| Formula | Symmetry | System | Functional | Remark | B0 [GPa] | experiment |
|---|---|---|---|---|---|---|
| BaZrS3 | Pnma | at the lattice parameters of BaZrSe3 | DFT-PBEsol | - | 29 | - |
| MoRuPt4Si6 | Pm | - | PET-OMat-S (machine-learned potential) | - | 184 | - |
| PdNi7 | P2/m | - | MACE-MPA-0 (machine-learned potential) | - | 208 | - |
| NiPdGeSi | Pm | - | PET-OMat-S (machine-learned potential) | - | 138 | - |
| Ag3Cl2Br | Immm | - | GFN1-xTB (tight binding) | - | 59 | - |
| Zr3Hf | Pm-3m | - | DFT-PBEsol | - | 100 | - |
| NbP | P63/mmc | - | PET-OMAD-S (machine-learned potential) | - | 179 | NbP (I41md): bulk modulus 207 GPa (synchrotron XRD in a diamond anvil cell) |
| InGaSeTe | P-6m2 | - | PBE+D3(BJ) | - | 27 | - |
| zinc blende MgSe | - | - | MACE-MPA-0 (machine-learned potential) | - | 50 | MgSe (Fm-3m): bulk modulus 62.8 GPa (powder, energy-dispersive X-ray diffraction under pressure) |
| TiCu | Pmma | - | MACE-MPA-0 (machine-learned potential) | doubtful: the cell is unstable against strain in DFT | 121 | - |
| Cd2SeTe | R3m | - | bond-order (force field) | - | 44 | - |
| YSc2InN4 | I-4m2 | - | PET-MAD-S 1.6 (machine-learned potential) | - | 183 | - |
| fcc Pd | - | - | DFT-PBE | - | 168 | bulk modulus 189 GPa (fcc) |
| AgAuY2O4 | P-6m2 | - | DFT-PBEsol | - | 121 | - |
| SrAl2NbO6 | P4/mmm | - | MACE-MPA-0 (machine-learned potential) | - | 186 | - |
| zinc-blende CdTe | F-43m | - | DFT (LDA) | - | 46 | bulk modulus 42 GPa (cubic ZnS type, mean cation polyhedral modulus, equals crystal's by symmetry) |